r²SCAN predicts that CrRu3 [P63/mmc] has a largest atomic magnetic moment of 2.39 μ_B, a spontaneous magnetization of 0.17 T, a Fermi-level spin polarization magnitude of 3 % and an energy of the lowest non-ferromagnetic order relative to the ferromagnetic state of 66 meV per magnetic atom.
r²SCAN predicts that Mn2Ni3Si3 [Pnma] (remark: the magnetic order is undecided) has a largest atomic magnetic moment of 3.15 μ_B, a spontaneous magnetization of 0.00 T, a Fermi-level spin polarization magnitude of 0.00 % and an energy of the lowest non-ferromagnetic order relative to the ferromagnetic state of -4 meV per magnetic atom.
r²SCAN predicts that LiSr3Ni2N3 [Cccm] has a largest atomic magnetic moment of 0.68 μ_B, a spontaneous magnetization of 0.00 T and an energy of the lowest non-ferromagnetic order relative to the ferromagnetic state of -1 meV per magnetic atom.
r²SCAN predicts that NiB8 [P-1] (remark: the magnetic order is undecided) has a largest atomic magnetic moment of 0.28 μ_B, a spontaneous magnetization of 0.02 T, a Fermi-level spin polarization magnitude of 4 % and an energy of the lowest non-ferromagnetic order relative to the ferromagnetic state of -1 meV per magnetic atom.
r2SCAN+U gives LaFeF6 [C2/m] a largest atomic magnetic moment of 4.05 μ_B, a spontaneous magnetization of 0.00 T and an energy of the lowest non-ferromagnetic order relative to the ferromagnetic state of -83.8 meV per magnetic atom.
r2SCAN+U+rVV10 gives CoSn2O6 [P21212] a largest atomic magnetic moment of 0.99 μ_B, a spontaneous magnetization of 0.00 T and an energy of the lowest non-ferromagnetic order relative to the ferromagnetic state of -24 meV per magnetic atom.
r2SCAN+rVV10 gives Ga2CrTe4 [P-3m1] (remark: the magnetic order is undecided) a largest atomic magnetic moment of 3.59 μ_B, a spontaneous magnetization of 0.21 T, a Fermi-level spin polarization magnitude of 61 % and an energy of the lowest non-ferromagnetic order relative to the ferromagnetic state of 2 meV per magnetic atom.
r²SCAN predicts that CsTiTe2 [P-3m1] (remark: the magnetic order is undecided) has a largest atomic magnetic moment of 0.94 μ_B, a spontaneous magnetization of 0.09 T and an energy of the lowest non-ferromagnetic order relative to the ferromagnetic state of 0.0 meV per magnetic atom.
r²SCAN predicts that Ag2Co(SO4)F3 [P1] has a largest atomic magnetic moment of 2.94 μ_B, a spontaneous magnetization of 0.00 T and an energy of the lowest non-ferromagnetic order relative to the ferromagnetic state of -13 meV per magnetic atom.
r²SCAN predicts that Mn2ZnC [R-3m] (remark: the magnetic order is undecided) has a largest atomic magnetic moment of 2.46 μ_B, a spontaneous magnetization of 1.28 T, a Fermi-level spin polarization magnitude of 38 % and an energy of the lowest non-ferromagnetic order relative to the ferromagnetic state of 2 meV per magnetic atom.
r²SCAN gives Rb2K2ZrPo4 [P4/nmm] (remark: the magnetic order is undecided) a largest atomic magnetic moment of 0.25 μ_B, a spontaneous magnetization of 0.01 T, a Fermi-level spin polarization magnitude of 30 % and an energy of the lowest non-ferromagnetic order relative to the ferromagnetic state of 2 meV per magnetic atom.
r2SCAN+rVV10 gives Cu(SCN)2 [P-1] a largest atomic magnetic moment of 0.48 μ_B, a spontaneous magnetization of 0.00 T and an energy of the lowest non-ferromagnetic order relative to the ferromagnetic state of -19 meV per magnetic atom. As measured, it has an ordered moment of 0.3 μB (triclinic chain structure, for Cu, 1.4 K, powder neutron diffraction).
r2SCANh predicts that Ba2Co2O5 [P21] has a largest atomic magnetic moment of 2.70 μ_B, a spontaneous magnetization of 0.00 T and an energy of the lowest non-ferromagnetic order relative to the ferromagnetic state of -185 meV per magnetic atom.
r2SCAN+U+rVV10 gives SnVF4 [P21/c] a largest atomic magnetic moment of 2.23 μ_B, a spontaneous magnetization of 0.00 T and an energy of the lowest non-ferromagnetic order relative to the ferromagnetic state of -3 meV per magnetic atom.
r²SCAN predicts that Sc4MgFe2Ni [R3m] (remark: the magnetic order is undecided) has a largest atomic magnetic moment of 2.69 μ_B, a spontaneous magnetization of 0.22 T, a Fermi-level spin polarization magnitude of 44 % and an energy of the lowest non-ferromagnetic order relative to the ferromagnetic state of 2 meV per magnetic atom.
r2SCAN+rVV10 gives Ag3RuCl6 [R-3m] a largest atomic magnetic moment of 0.71 μ_B, a spontaneous magnetization of 0.00 T and an energy of the lowest non-ferromagnetic order relative to the ferromagnetic state of -1 meV per magnetic atom.
r2SCAN+U gives Mn6Fe17O32 [P-1] a largest atomic magnetic moment of 4.13 μ_B, a spontaneous magnetization of 1.03 T and an energy of the lowest non-ferromagnetic order relative to the ferromagnetic state of -201.3 meV per magnetic atom.
r²SCAN gives Mg2ZrCr [P4/nmm] a largest atomic magnetic moment of 3.14 μ_B, a spontaneous magnetization of 0.00 T and a Fermi-level spin polarization magnitude of 0.00 %.
r²SCAN gives Mg2CoB2 [Pbam] a largest atomic magnetic moment of 1.17 μ_B, a spontaneous magnetization of 0.00 T, a Fermi-level spin polarization magnitude of 0.00 % and an energy of the lowest non-ferromagnetic order relative to the ferromagnetic state of -4.7 meV per magnetic atom.
r²SCAN gives CuV12O30 [C2/m] (remark: the magnetic order is undecided) a largest atomic magnetic moment of 0.09 μ_B, a spontaneous magnetization of 0.02 T, a Fermi-level spin polarization magnitude of 97 % and an energy of the lowest non-ferromagnetic order relative to the ferromagnetic state of 4 meV per magnetic atom.
r2SCAN+rVV10 gives La2ZnNiS6 [Pc] a largest atomic magnetic moment of 1.43 μ_B, a spontaneous magnetization of 0.03 T and an energy of the lowest non-ferromagnetic order relative to the ferromagnetic state of -16 meV per magnetic atom.
r²SCAN gives Cu2Fe3S3 [I-4m2] a largest atomic magnetic moment of 3.06 μ_B, a spontaneous magnetization of 0.96 T, a Fermi-level spin polarization magnitude of 100 % and an energy of the lowest non-ferromagnetic order relative to the ferromagnetic state of 33 meV per magnetic atom.
r²SCAN predicts that MnTiN2 [P63mc] has a largest atomic magnetic moment of 3.44 μ_B, a spontaneous magnetization of 0.00 T and an energy of the lowest non-ferromagnetic order relative to the ferromagnetic state of -477 meV per magnetic atom.
r²SCAN gives HfMnGe [Pnma] a largest atomic magnetic moment of 3.31 μ_B, a spontaneous magnetization of 0.00 T, a Fermi-level spin polarization magnitude of 0.00 % and an energy of the lowest non-ferromagnetic order relative to the ferromagnetic state of -34 meV per magnetic atom.
r²SCAN predicts that Au3IrOF4 [P21] has a largest atomic magnetic moment of 0.43 μ_B, a spontaneous magnetization of 0.00 T, a Fermi-level spin polarization magnitude of 0.00 % and an energy of the lowest non-ferromagnetic order relative to the ferromagnetic state of -44.6 meV per magnetic atom.
r²SCAN gives Ca2TiVN4 [P4mm] a largest atomic magnetic moment of 0.63 μ_B, a spontaneous magnetization of 0.00 T and an energy of the lowest non-ferromagnetic order relative to the ferromagnetic state of -44 meV per magnetic atom.
r²SCAN gives ZrTi3Mn4Fe4 [R3m] a largest atomic magnetic moment of 2.78 μ_B, a spontaneous magnetization of 0.74 T and a Fermi-level spin polarization magnitude of 6 %.
r2SCAN+U gives InGaV2O6 [P21] a largest atomic magnetic moment of 1.52 μ_B, a spontaneous magnetization of 0.00 T and an energy of the lowest non-ferromagnetic order relative to the ferromagnetic state of -13 meV per magnetic atom.
r²SCAN gives Cr6Ru [Fmmm] a largest atomic magnetic moment of 2.58 μ_B, a spontaneous magnetization of 0.00 T and a Fermi-level spin polarization magnitude of 0.00 %.
r²SCAN predicts that Mg2HfV [I4/mmm] has a largest atomic magnetic moment of 2.26 μ_B, a spontaneous magnetization of 0.00 T, a Fermi-level spin polarization magnitude of 0.00 % and an energy of the lowest non-ferromagnetic order relative to the ferromagnetic state of -214 meV per magnetic atom.
r2SCAN+U gives NiIn3O6 [Pcca] (remark: the magnetic order is undecided) a largest atomic magnetic moment of 1.64 μ_B, a spontaneous magnetization of 0.10 T and an energy of the lowest non-ferromagnetic order relative to the ferromagnetic state of 0.0 meV per magnetic atom.
r2SCAN+rVV10 gives NiAuNO5 [P-1] (remark: the magnetic order is undecided) a largest atomic magnetic moment of 1.66 μ_B, a spontaneous magnetization of 0.15 T, a Fermi-level spin polarization magnitude of 62 % and an energy of the lowest non-ferromagnetic order relative to the ferromagnetic state of 2 meV per magnetic atom.